According to r2SCANh, AlSb (F-43m) has a volume of 29 Å³ per atom. In experiments on it, the volume is 28.86 Å³/atom (diffraction).
At the r2SCAN+U+rVV10 with independent particles and HSE06's gap level, CdCl2-type FeCl2 (cell and atomic positions from r²SCAN+U+rVV10) shows an electronic permittivity of 3.58.
According to revPBE, orthorhombic Rb2CuVS4 (Fddd, #70) has a lattice constant a of 5.512 Å, a lattice constant b of 14.085 Å and a lattice constant c of 24.868 Å. In the lab, it shows a = 5.448, b = 13.31, c = 23.431 Å (293 K, diffraction, on the paper's own axes).
At the PET-OMAD, harmonic, on a structure that the potential relaxed and DFT didn't level, wurtzite AlN (P6_3mc, #186) (remark: without LO-TO splitting) shows a highest zone-center phonon frequency of 712 cm⁻¹. Experimentally, AlN (F-43m) has a highest zone-centre phonon of 646 cm⁻¹ (film, infrared spectroscopic ellipsometry).
According to rev-vdW-DF2, tetragonal YCrO4 (I4_1/amd, #141) has a volume of 13 Å³ per atom. In the lab, it shows a volume of 13.17 Å³/atom (diffraction).
At the DFT (PBE) level, B2 RuGa (Pm-3m) shows a formation energy of -0.3 eV per atom. Measurements on it find a formation enthalpy of -70.8 kJ/mol (powder, high-temperature direct synthesis calorimetry).
According to r2SCAN0, 3C-SiC has an elastic constant C33 of 435 GPa, an elastic constant C44 of 274 GPa and an elastic constant C66 of 274 GPa. In experiments on it, the C44 is 256 GPa (cubic).
According to optB88-vdW, K2Au2SnS4 (P-1) has a lattice constant a of 7.261 Å, a lattice constant b of 8.204 Å, a lattice constant c of 9.204 Å, a cell angle α of 72.15 degrees, a cell angle β of 82.91 degrees and a cell angle γ of 69.12 degrees.
According to PET-OMat, harmonic, on a structure that the potential relaxed and DFT didn't, cubic KI (Fm-3m, #225) (remark: without LO-TO splitting) has a highest zone-center phonon frequency of 87 cm⁻¹. As measured, KI (Fm-3m) has a highest zone-centre phonon of 101 cm⁻¹ (film, far-infrared transmission).
At the DFT (PBE) level, paraelectric SbSI (Pnma, #62) shows a formation energy of -0.3 eV per atom. Experiment gives SbSI (phase not stated) a formation enthalpy of -25.4 kcal/mol (vapour pressure measurement).
According to BLYP, Ag8SnSe6 (Pmn21) (remark: it relaxed far from the starting structure) has a lattice constant a of 8.135 Å, a lattice constant b of 8.249 Å and a lattice constant c of 12.064 Å. Measurements on it find a = 11.07 Å (β', 298 K, on the paper's own axes).
At the rVV10 level, rock-salt LaP (Fm-3m, #225) shows a volume of 28 Å³ per atom. Experimentally, it has a volume of 27.18 Å³/atom (diffraction).
According to OFR2, C14 TiCr2 has a bulk modulus of 216 GPa. As measured, it has a bulk modulus of 159 GPa (C14).
At the MS2 level, hexagonal Cs3As (P6_3cm, #185) shows a volume of 47 Å³ per atom. Experiment gives it a volume of 46.77 Å³/atom (293 K, diffraction).
At the BLYP level, hexagonal SrIn2As2 (P6_3/mmc, #194) shows a formation energy of -0.7 eV per atom.
According to vdW-DF-cx, MnP-type IrSi (Pnma, #62) has a lattice constant a of 5.542 Å, a lattice constant b of 3.255 Å and a lattice constant c of 6.266 Å. In the lab, it shows a = 5.558, b = 3.211, c = 6.273 Å (diffraction, on the paper's own axes).
According to PBE0, monoclinic AgAuTe4 (P2/c, #13) has a calculated least direct gap of 1.49 eV.
According to RPBE, monoclinic Ca4PrO(BO3)3 (Cm, #8) has a lattice constant a of 8.300 Å, a lattice constant b of 16.369 Å, a lattice constant c of 3.689 Å and a cell angle β of 101.56 degrees. In experiments on it, a = 8.135, b = 16.067, c = 3.602 Å (295 K, powder XRD, on the paper's own axes).
According to revPBE, hexagonal YbAgGe (P-62m, #189) has a volume of 22 Å³ per atom. In experiments on it, the volume is 19.81 Å³/atom (diffraction).
According to DFT-LDA, rock-salt TaC (Fm-3m) has an isotropic shear modulus of 241 GPa, an isotropic Young's modulus of 590 GPa, an isotropic Poisson's ratio of 0.227, an elastic constant C11 of 819 GPa, an elastic constant C12 of 132 GPa and an elastic constant C13 of 132 GPa. Experimentally, it has a shear modulus of 220 GPa (B1, 300 K), a Young's modulus of 538 GPa (preferred value), a Poisson's ratio of 0.24 (face centered cubic), a C11 of 595 GPa (B1, single crystal, ultrasonics) and a C12 of 150 GPa (B1, single crystal, neutron data).
According to LAK, tetragonal CsAg5Te3 (P4_2/mnm, #136) has a volume of 30 Å³ per atom. In the lab, CsAg5Te3 (P42/mnm) shows a volume of 27.51 Å³/atom (diffraction).
At the HSE06 hybrid DFT level, rutile-type NiF2 shows an elastic constant C33 of 218 GPa, an elastic constant C44 of 45.3 GPa and an elastic constant C66 of 97.8 GPa. When it is measured, the C33 is 220.8 GPa (300 K, ultrasonic pulse superposition), the C44 is 46.5 GPa (300 K, ultrasonic pulse superposition) and the C66 is 99.4 GPa (300 K, ultrasonic pulse superposition).
According to B3LYP, stannite-type Cu2ZnGeSe4 has a lattice constant a of 5.695 Å and a lattice constant c of 11.484 Å. Measurements on it find a = 5.61 Å (reported as stannite, Cu/Zn disorder likely, X-ray diffraction).
According to DFT (PBEsol), cubic Cu3CdTi4O12 (Im-3, #204) has an electronic permittivity of 11.8.
According to B3LYP, TmNi2B2C (I4/mmm) has a lattice constant a of 3.537 Å and a lattice constant c of 10.310 Å. As measured, it has a = 3.487, c = 10.586 Å (295 K, neutron diffraction).
At the DFT (PBEsol) level, scheelite-type CaMoO4 shows a bulk modulus of 82 GPa. In experiments on it, the bulk modulus is 81.5 GPa (scheelite, 298 K, isothermal, K' fixed at 4, high-pressure X-ray diffraction).
According to RPBE, β-Na2S2 (P6_3/mmc, #194) has a volume of 24 Å³ per atom. Experiment gives Na2S2 (R-3m) a volume of 26.23 Å³/atom (diffraction).
At the BLYP level, rock-salt ZrC (Fm-3m) shows a formation energy of -0.9 eV per atom. Experimentally, it has a formation enthalpy of -197 kJ/mol, or -1.02 eV/atom (cubic).
At the r2SCANh level, orthorhombic Ba2BiFeS5 (Pnma, #62) (remark: in its own antiferromagnetic order) shows a net magnetic moment of 0.0 μB per atom.
According to PET-OMat, Reuss's bound at 300 K, on a structure that the potential relaxed and DFT didn't, clinopyroxene LiCrGe2O6 (P2_1/c, #14) has a bulk modulus of 90 GPa.
According to PBE+D3, hexagonal Zn2Mo3O8 (P6_3mc, #186) has a volume of 11 Å³ per atom. When it is measured, the volume is 11.00 Å³/atom (18 K, diffraction).
At the revPBE level, cubic PrFe4P12 (Im-3, #204) shows a bulk modulus of 150 GPa.